| Crystal | Symmetry | System | Theory | Remark | Result | experiment |
|---|---|---|---|---|---|---|
| O3-NaScO2 | - | neutral vacant Sc site, 28-atom simulation cell | rev-vdW-DF2 | - | net μ_spin per cell 3 μ_B; max. atomic spin moment ms 0.301 μ_B | - |
| CsCl-type ruthenium aluminide | - | - | PBEsol | - | unit-cell edge length a 2.976 Å | a = 2.992 Å (diffraction) |
| monoclinic SiSn | Cm, #8 | neutral vacant Sn site (site 5 of 5), 30-atom simulation cell | r2SCAN+rVV10 | - | mean density of states in a window of roughly ±0.4 eV centred on EF 0.184 states/eV per atom | - |
| monoclinic HfS3 (hafnium trisulfide) | P21/m, #11 | - | MACE-MPA-0+D3(BJ) (machine-learned potential) | - | ΔHf -1.38 eV atom⁻¹ | - |
| α-cesium bifluoride(100) slab | I4/mcm, #140 | d_slab = 6.1 Å | PBEsol | - | E_vac − E_CBM 1.18 eV | - |
| Co4Cu | Immm | (001) surface, 18.2 Å film | LDA | - | mean nearest-neighbour distance 2.376 Å; film thickness measured between the outermost atomic centers 16.87 Å; closest atom–atom distance 2.349 Å | - |
| trigonal W2Mo(10-10) slab | P-3m1, #164 | d_slab = 3.9 Å | PBE | doubtful: it includes the strain energy of another functional's geometry | surface formation energy 3.57 J/m^2 | - |
| Ga3TeSe2 | - | sheet | LDA | - | E_vac − E_CBM 4.15 eV | - |